According to GGA-PBE, cubic perovskite BaRuO3 in Pm-3m has an energy of formation of -1.74 eV/atom.
At the GW (G0W0@PBE) level, InAl3P4 in R3m shows a calculated smallest direct gap of 2.671 eV.
At the GLLB-SC level, Mg3 Se1 Te2 in P3m1 shows a hole mass (harmonic mean over directions) of 0.549 m_e.
At the MACE-MPA-0 (machine-learned potential) level, Ti3NbCo8 in R3m (+1.5% biaxial strain in the (11-20) plane) shows an energy relative to the unstrained cell of 4.927 meV/atom and a mean in-plane stress, positive in tension of 4.102 GPa.
At the GGA-PBEsol level, CdHfBi2 in R-3m shows a density of states within about 0.2 eV of the Fermi level of 0.405 states/eV per atom and a mean Fermi velocity of 7.155 10⁵ m/s.
According to DFT-LDA, HfTa2ZrSi4 in Pmm2 (+3% biaxial strain in the (001) plane, other dimensions held) has a density of states within about 0.2 eV of the Fermi level of 0.442 states/eV per atom, an energy relative to the unstrained cell of 33.54 meV/atom and a mean in-plane stress, positive in tension of 10.28 GPa.
According to vdW-DF-C09, Cu1 Ni1 in P-6m2 has a calculated band gap of 0.00 eV.
At the GGA-PBEsol level, Mg3Sb2 in P-3m1 (on the lattice of Mg3Bi2) shows a shear modulus (Hill average) of 12.30 GPa, a Young's modulus (Hill average) of 32.92 GPa, an elastic constant C11 of 61.86 GPa, an elastic constant C12 of 28.90 GPa, an elastic constant C13 of 14.98 GPa and an elastic constant C33 of 65.26 GPa. Measurements on unstrained Mg3Sb2 (P-3m1) find a shear modulus of 15.7 GPa (resonant ultrasound spectroscopy) and a Young's modulus of 41 GPa (approximate value).
At the r²SCAN level, ordered Ge0.25Si0.75 in P2/m (biaxially strained by -2.4% in the (100) plane) shows an energy relative to the unstrained cell of 17.35 meV/atom and a mean in-plane stress, positive in tension of -5.774 GPa.
At the PET-OMat-S+D3(BJ) (machine-learned potential) level, ordered InP0.4As0.6 in C2 shows a shear modulus (Hill average) of 27.92 GPa, a Young's modulus (Hill average) of 72.06 GPa, a Poisson's ratio (Hill average) of 0.290, a Vickers hardness (empirical estimate) of 4.216 GPa, a longitudinal speed of sound in a polycrystal of 4.251 km/s and a transverse speed of sound in a polycrystal of 2.310 km/s.
According to MACE-MPA-0 (machine-learned potential), Co1 Ni1 Pt1 Si6 in I4mm has a volume of 14.2 Å³/atom.
According to GGA-PBEsol, a 2D sheet of Bi1 I6 Sb1 (biaxial strain ε_∥ = +0.8%) has a lowest optical phonon at the zone centre (negative if imaginary) of 24.88 cm⁻¹.
At the MACE-MPA-0 (machine-learned potential) level, Cd2 Mn3 O5 in I4/mmm shows an elastic constant C44 of 59.13 GPa.
According to GGA-PBE, MnP-type NiSi in Pnma has a density of states within about 0.2 eV of the Fermi level of 0.288 states/eV per atom.
At the GGA-PBEsol level, ordered HgS0.5Se0.5 in P3m1 (uniaxial [0001] strain of +2%) shows a mean transverse strain of -0.636 %.
At the PET-OMat-S (machine-learned potential) level, RuRhNiAl3 in P4mm (remark: without LO-TO splitting) shows a top optical phonon of 373 cm-1.
According to r2SCAN+rVV10, a 2D sheet of S5 Se1 Sn1 W2 has a calculated band gap of 0.45 eV.
According to GGA-PBEsol, ordered Mg0.5Zn0.5O in P-4m2 (P = 4 GPa) (remark: without LO-TO splitting) has a top optical phonon of 566 cm-1.
According to GGA-PBE, C1 Hf2 N2 V1 in P3m1 has a volume of 11.0 Å³/atom.
At the optB88-vdW level, Ta2O5 in Pmmn shows a calculated smallest direct gap of 2.869 eV. In the lab, Ta2O5 (Amm2) shows a band gap of 4.0 eV (powder, diffuse reflectance).
According to rev-vdW-DF2, hexagonal GeSb4Te7 in P-3m1 has a volume of 31.6 Å³/atom.
At the GGA-PBE level, Ge1 Hf1 O4 in I4_1/a (uniaxial [110] strain of +0.75%) (remark: without LO-TO splitting) shows a top optical phonon of 745 cm-1.
According to GGA-PBEsol, Mo2 N2 Ta1 W1 in P2_1/m (uniaxial [100] strain of -1.5%) has a volume of 11.9 Å³/atom.
According to GFN1-xTB (tight binding), CuPt-ordered In0.5Ga0.5P (biaxially strained by +1% in the (0001) plane) has a volume of 24.4 Å³/atom.
At the GW (G0W0@LDA) level, cubic perovskite BaTiO3 (+1.5% (001) biaxial strain, out-of-plane dimension fixed) shows a calculated smallest direct gap of 3.171 eV. Measurements on unstrained BaTiO3 (Pm-3m) find a band gap of 3.41 eV (thermal gap from high-temperature equilibrium conductivity (above 600 C), conductivity minimum vs PO2).
According to DFT-LDA, gamma''-FeN (remark: without LO-TO splitting) has a top optical phonon of 668 cm-1.
At the rigid-ion Morse (force field) level, MgGeO3 ilmenite (keeping the MgTiO3 lattice) shows a shear modulus (Hill average) of 69.39 GPa, a Young's modulus (Hill average) of 177.4 GPa, an elastic constant C11 of 299.2 GPa, an elastic constant C12 of 107.0 GPa, an elastic constant C13 of 45.17 GPa and an elastic constant C33 of 232.0 GPa.
At the DFT-LDA level, Pd1 Pt1 Se4 in P2_1/c (remark: doubtful: the gap is so narrow that the bands may be crossed or inverted) shows a calculated smallest direct gap of 0.465 eV.
At the GGA-PBEsol level, Mg2CdZn2Te5 in Imm2 (+1.5% biaxial strain in the (010) plane, other dimensions held) shows an energy relative to the unstrained cell of 4.155 meV/atom and a mean in-plane stress, positive in tension of 1.378 GPa.
At the GGA-PBE level, Ni1 Zr1 in P4/mmm (P = 7.5 GPa) shows a calculated band gap of 0.00 eV. As measured, Ni1 Zr1 (CrB type, Cmcm) at ambient pressure has a band gap of 0 eV (a metal, no gap).
At the GGA-PBE level, Li8 O6 Sn1 in R-3 shows a mean electron mass of 0.60 m_e.
At the GGA-PBEsol level, Hf2CoNi3Si4 in C222 (-2% uniaxial strain along [100]) shows a longest distance from Co to its first shell of neighbours of 2.229 Å and a mean transverse strain of 0.556 %.